Benchmark for berlinite (AlPO4) (P3121)

### Density
| source | value | notes |
|---|---|---|
| experiment | 2.616 g/cm³ | berlinite, X-ray cell |
| experiment | 2.62 g/cm³ | berlinite, calculated from X-ray cell |
| experiment | 2.56 g/cm³ | berlinite |
| LDA | 2.697 g/cm³ | calculated |
| GGA-PBEsol | 2.557 g/cm³ | calculated |
| r²SCAN+rVV10 | 2.69 g/cm³ | calculated |
| r²SCAN | 2.61 g/cm³ | calculated |

### C44
| source | value | notes |
|---|---|---|
| experiment | 43 GPa | berlinite, single crystal |
| experiment | 42.9 GPa | berlinite, single crystal, approximately constant field |
| r²SCAN | 44 GPa | calculated |

### Formation energy
| source | value | notes |
|---|---|---|
| experiment | -1734 kJ/mol, or -2.995 eV/atom | formation enthalpy, 298.15 K, HF solution calorimetry of Juza et al. |
| experiment | -1733.4 kJ/mol, or -2.9942 eV/atom | formation enthalpy, berlinite, 298.15 K |
| experiment | -1733 kJ/mol, or -2.9936 eV/atom | formation enthalpy, hexagonal, 298 K |
| experiment | -1734 kJ/mol, or -2.995 eV/atom | formation enthalpy, berlinite, hexagonal, 298 K |
| SevenNet-0 (machine-learned potential) | -2.696 eV/atom | calculated |
| the RPA on formation and cohesion (on PBEsol's orbitals) | -2.81 eV/atom | calculated |
| MACE-MPA-0+D3(BJ) (machine-learned potential) | -2.841 eV/atom | calculated |
| r²SCAN+rVV10 | -2.888 eV/atom | calculated |
| r²SCAN | -2.86 eV/atom | calculated |
| the RPA on formation and cohesion (on r²SCAN's orbitals) | -2.87 eV/atom | calculated |
| GGA-PBE | -2.625 eV/atom | calculated |
| GGA-PBEsol | -2.727 eV/atom | calculated |
| SevenNet-l3i5 (machine-learned potential) | -2.657 eV/atom | calculated |

### Longitudinal speed of sound
| source | value | notes |
|---|---|---|
| experiment | 5.29 km/s | α-quartz type, 298 K, Hill average from single-crystal constants, ultrasonic pulse |
| r²SCAN | 5.45 km/s | calculated |

### Lattice constant a
| source | value | notes |
|---|---|---|
| experiment | 4.92 Å | berlinite |
| experiment | 4.942 Å | berlinite, 298 K, X-ray diffraction |
| experiment | 4.941 Å | - |
| experiment | 4.927 Å | α-quartz structure, 173 K, diffraction |
| r²SCAN | 4.951 Å | calculated |
| LDA | 4.892 Å | calculated |
| GGA-PBEsol | 4.987 Å | calculated |

### C12
| source | value | notes |
|---|---|---|
| experiment | 9 GPa | experiment quoted from Sidek et al. |
| r²SCAN | 10.7 GPa | calculated |